DFT results

| Crystal | Space group | Case | Functional | Remark | Magnetization M [μB/atom] | measured |
|---|---|---|---|---|---|---|
| tetragonal Mn2Ga5 | P4/mbm, no. 127 | pressurized to 6 GPa | PBEsol | - | 0.5 | Mn2Ga5 (P4/mbm) at ambient pressure: saturation moment per atom 0.3871 μB (magnetisation measurement) |
| orthorhombic NiPd4In | Cmmm, no. 65 | - | r2SCAN+rVV10 | - | 0.2 | - |
| orthorhombic Pu2SOF2 | I222, no. 23 | - | r2SCAN | - | 1.7 | - |
| triclinic C10H2CuF12O4 | P-1, no. 2 | - | r2SCAN+D3(BJ) | - | 0.0 | - |
| FePtGa2 | P4/mmm | on the lattice of FeNiGa2 | LDA | - | 0.0 | - |
| orthorhombic MnFePtNi | Pmmm, no. 47 | pressurized to 1.5 GPa | PBEsol | - | 0.0 | - |
| tetragonal NaMnAsO4 | I-4, no. 82 | - | HSEsol | - | 0.7 | - |
| tetragonal Sr4Cr2C | I4_1/amd, no. 141 | - | AM05 | not the ground state | 1.5 | - |
| RuCoPbO6 | P-31c | - | PBEsol | - | 0.1 | - |
| monoclinic C4H16Cl4FeN2 | P2_1/c, no. 14 | pressurized to 1 GPa | HSE06+D3(BJ) | - | 0.1 | - |
| monoclinic FeCoPd4Ni10 | C2/m, no. 12 | uniaxial ε_[010] = +1%, ε_⊥ = 0 | PBEsol | - | 0.7 | - |
| cubic Mn23C6 | Fm-3m, no. 225 | pressurized to 4.5 GPa | PBEsol | doubtful | 0.4 | - |